First-principles data

Calculations on Sr2OI2 (No. 72) with DFT-r2SCAN yield an electronic permittivity by r2SCAN of 3.71.

Calculations on K2AlHF4 (No. 123) with Meep, on r2SCAN with the gap of HSE06 yield a wire-grid extinction ratio at 193 nm of 0.0 dB and a wire-grid transmittance at 193 nm of 97 %.

With evGW0 from r2SCAN, we obtain for mullite-type Bi2Ga4O9 a least direct gap by evGW0 of 5.17 eV. Experimentally, it has a band gap of 2.75 eV (powder).

Calculations on rock-salt lithium hydride(100) surface with DFT-r2SCAN yield a surface energy of 0.37 J/m2.

With r2SCAN+rVV10, we obtain for DySiO (No. 166) a shear modulus of 73 GPa and a Young's modulus of 183 GPa.

With DFT-r2SCAN, we obtain for intermetallic GdMgSn (No. 139) a shear modulus of 40 GPa and a Young's modulus of 98 GPa.

Calculations on Y3Au3Sb4 (I-43d) with DFT-HSE06 yield a volume of 24.1 Å³/atom. In the lab, Y3Au3Sb4 (I-43d) shows a volume of 23.66 Å³/atom (diffraction).

With DFT-r2SCAN, we obtain for LaCoN3 (lanthanum cobalt nitride) (No. 14) a largest atomic moment of 1.11 μB, a magnetisation of 0.00 T and a lead of parallel spins over the best other order of -36 meV per magnetic atom.

Calculations on tristrontium aluminate (No. 139) with DFT-HSE06 yield a computed least direct gap of 3.87 eV and a computed band gap with spin-orbit coupling of 3.65 eV. Experimentally, Sr3Al2O6 (Pa-3) has a band gap of 6.3 eV.

With DFT-r2SCAN, we obtain for the (131) surface of Nb5Al (Cmmm) a surface energy of 2.21 J/m2.

Calculations on Cs5AgTi6Se27 (cesium silver titanium selenide) (No. 159) with r2SCAN+rVV10 yield a net magnetic moment of 0.00 μB/atom.

With DFT-HSE06, we obtain for La3Ga3Al2SnO14 (No. 150) a computed band gap of 5.54 eV.

With Boltzmann equation in r2SCAN+U, with Cu's mass set to 7, we obtain for GdCuW2O8 (gadolinium copper tungsten oxide) (No. 2) (temperature: 300, mass of: Cu, mass: 7.0) (remark: without scattering by spins) a lattice thermal conductivity along b at 300 K by the Boltzmann equation in r2SCAN+U, with one element's mass changed of 1.71 W/(m K) and a lattice thermal conductivity along c at 300 K by the Boltzmann equation in r2SCAN+U, with one element's mass changed of 1.54 W/(m K).

With r2SCAN+rVV10, we obtain for the (001) surface of CsAgTe2 (cesium silver telluride) (No. 12) an ionization energy of 3.52 eV.

Calculations on Sc2InC MAX phase with r2SCAN, intrinsic part, bands filled at 300 K yield a spin Hall conductivity in r2SCAN with the spin along its own flow of 63 ħ/e S/cm and a spin Hall conductivity in r2SCAN of 29 ħ/e S/cm.

With DFT-r2SCAN, we obtain for Zr5Se4 (zirconium selenide) (No. 87) a spin polarisation of the current, negative for the minority spin of 0.00 %, a lowest plasma frequency of any direction of 2.43 eV, a highest plasma frequency of any direction of 2.43 eV, a resistivity times mean free path of 24.6 10⁻¹⁶ Ω m², a resistivity times mean free path, along the best axis of 22.7 10⁻¹⁶ Ω m² and a resistivity times mean free path, along the worst axis of 25.7 10⁻¹⁶ Ω m².

Calculations on CaCd2P2 (calcium cadmium phosphide) (No. 164) with DFT-r2SCAN yield a volume of 22.4 Å³/atom. In experiments on CaCd2P2 (P-3m1), the volume is 22.28 Å³/atom (diffraction).

Calculations on chalcopyrite magnesium silicon arsenide with an independent-particle absorption spectrum (r2SCAN+rVV10, shifted to G0W0's gap) (remark: 0.82 eV above the gap) yield a photon energy at which absorption reaches 1 per μm of 2.92 eV.

Calculations on BeCdGe2Sb4 (No. 82) with DFT-r2SCAN yield a formation energy of 0.02 eV/atom.

With DFT-r2SCAN, we obtain for RbNaMg3O4 (rubidium sodium magnesium oxide) (No. 8) a net magnetic moment of 0.00 μB/atom.

With r2SCAN+rVV10, we obtain for the (01-12) surface of Co3Te8 (cobalt telluride) (No. 148) a work function of 4.81 eV.

With DFT-r2SCAN, we obtain for the (011) surface of NbOsB (niobium osmium boride) (No. 55) a surface energy of 3.57 J/m2.

Calculations on Rb2K12Se7 (rubidium potassium selenide) (No. 174) with Boltzmann equation in r2SCAN yield a mean width of the phonons, as a share of their frequency, at 300 K by the Boltzmann equation in r2SCAN of 13.15 %.

Calculations on β-tantalum oxynitride (gap: HSE06, wavelength: 450, thickness: 500) with r2SCAN+rVV10 with independent particles and HSE06's gap, at 450 nm yield a refractive index at 450 nm, if that lies below the direct gap of 2.94 and a birefringence at 450 nm, if that lies below the direct gap of 0.303.